{"formula": "perfluoronaphthalene (C10F8)", "case": "under 1.5 GPa pressure", "xc": "PET-OMat-S+D3(BJ) (machine-learned potential)", "remark": "doubtful: it relaxed to a cell whose proportions differ from the given one's by over 8%", "volume per atom [Å3/atom]": 12, "expt.": "C10F8 (P21/c) at ambient pressure: volume = 11.76 Å³/atom (100 K, diffraction)"}
{"formula": "intermetallic CoAu3In4", "sg": "#164", "xc": "r2SCAN meta-GGA", "volume per atom [Å3/atom]": 21}
{"formula": "tin lead cadmium telluride Sn2PbCdTe4", "sg": "#65", "xc": "r2SCAN meta-GGA", "volume per atom [Å3/atom]": 32}
{"formula": "intermetallic Ta2AuAg", "sg": "#51", "xc": "GGA-PBEsol", "volume per atom [Å3/atom]": 17}
{"formula": "intermetallic Mo8Sn", "sg": "#139", "xc": "GGA-PBEsol", "volume per atom [Å3/atom]": 16}
{"formula": "NiAs-type beryllium telluride", "sg": "#194", "xc": "WC", "volume per atom [Å3/atom]": 19}
{"formula": "platinum palladium silicide Pt2Pd3Si4", "sg": "#156", "xc": "PET-OMat-S (machine-learned potential)", "volume per atom [Å3/atom]": 16}
{"formula": "intermetallic Ca2Ni6Cu3Ag", "sg": "#44", "case": "uniaxially strained by +0.75% along [001]", "xc": "GGA-PBEsol", "volume per atom [Å3/atom]": 14}
{"formula": "ordered W0.5Mo0.5S0.5Se1.5", "sg": "#6", "case": "uniaxially strained by +1.6% along [010]", "xc": "rev-vdW-DF2", "volume per atom [Å3/atom]": 20}
{"formula": "Sc4CSeS2", "sg": "#74", "case": "Imma site ordering, fraction of unlike pairs = 62%", "xc": "PET-OMAD-S (machine-learned potential)", "volume per atom [Å3/atom]": 17}
{"formula": "intermetallic Pd6In", "sg": "#148", "xc": "GGA-PBEsol", "volume per atom [Å3/atom]": 15}
{"formula": "C7H8Se", "sg": "#4", "case": "under 1 GPa pressure", "xc": "r2SCAN+D3(BJ)+SOC", "volume per atom [Å3/atom]": 10}
{"formula": "lanthanum gallium silicide LaGa2Si2", "sg": "#164", "xc": "WC", "volume per atom [Å3/atom]": 21}
{"formula": "ordered Mg0.25Cd0.75O", "sg": "#47", "case": "under biaxial strain of +1.5% in the (001) plane", "xc": "GGA-PBEsol", "volume per atom [Å3/atom]": 12}
{"formula": "TaPbNO2", "sg": "#99", "xc": "HISS+SOC", "volume per atom [Å3/atom]": 14}
{"formula": "calcium neodymium ruthenium oxide Ca2NdRuO6", "sg": "#225", "xc": "r2SCAN meta-GGA", "remark": "doubtful: the cell isn't fully relaxed", "volume per atom [Å3/atom]": 14}
{"formula": "SrAu2Ga2", "sg": "P4/nmm", "xc": "PET-OMat-S (machine-learned potential)", "volume per atom [Å3/atom]": 22}
{"formula": "body-centered tetragonal indium", "xc": "WC", "volume per atom [Å3/atom]": 25, "expt.": "volume = 26.14 Å³/atom (diffraction)"}
{"formula": "MgSc2Ir", "sg": "P4/mmm", "xc": "revTPSS", "volume per atom [Å3/atom]": 20}
{"formula": "cubic perovskite NbBaO3", "case": "under biaxial strain of -1% in the (110) plane", "xc": "GGA-PBEsol", "volume per atom [Å3/atom]": 13, "expt.": "unstrained NbBaO3 (Pm-3m): volume = 13.18 Å³/atom (diffraction)"}
{"formula": "intermetallic Ag12Al5Ga", "sg": "#189", "xc": "MACE-MPA-0 (machine-learned potential)", "volume per atom [Å3/atom]": 17}
{"formula": "Al5InAsSb5", "sg": "#156", "xc": "r2SCAN meta-GGA", "volume per atom [Å3/atom]": 29}
{"formula": "ordered Mg0.4Cd0.2Zn0.4Se", "sg": "#119", "case": "uniaxially strained by +2.4% along [100]", "xc": "PET-MAD-S 1.6 (machine-learned potential)", "volume per atom [Å3/atom]": 25}
{"formula": "intermetallic BaAgBi", "sg": "#194", "xc": "MACE-MPA-0 (machine-learned potential)", "volume per atom [Å3/atom]": 34, "expt.": "volume = 32.39 Å³/atom (diffraction)"}
{"formula": "GeH3Cl", "sg": "Cmc21", "case": "at 1 GPa", "xc": "rVV10", "volume per atom [Å3/atom]": 14}
{"formula": "intermetallic Ag9Cu", "sg": "#12", "case": "uniaxially strained by -1% along [001]", "xc": "r2SCAN meta-GGA", "volume per atom [Å3/atom]": 17}
{"formula": "intermetallic WPd4", "sg": "#166", "xc": "EAM (force field)", "volume per atom [Å3/atom]": 16}
{"formula": "VTaNbN3", "sg": "P3m1", "case": "at 12 GPa", "xc": "GGA-PBEsol", "volume per atom [Å3/atom]": 10}
{"formula": "Al3S4", "sg": "P-43m", "xc": "MACE-MPA-0 (machine-learned potential)", "volume per atom [Å3/atom]": 21}
{"formula": "manganese zinc fluoride MnZnF4", "sg": "#2", "xc": "HSE06 hybrid DFT", "remark": "not the ground state", "volume per atom [Å3/atom]": 12}
{"formula": "lead cadmium selenide PbCdSe2", "sg": "#156", "xc": "r2SCAN meta-GGA", "volume per atom [Å3/atom]": 34}
{"formula": "hafnium zirconium niobium selenide HfZrNbSe6", "sg": "#156", "xc": "PET-OMat-S (machine-learned potential)", "remark": "doubtful: it relaxed to a cell whose proportions differ from the given one's by over 8%", "volume per atom [Å3/atom]": 23}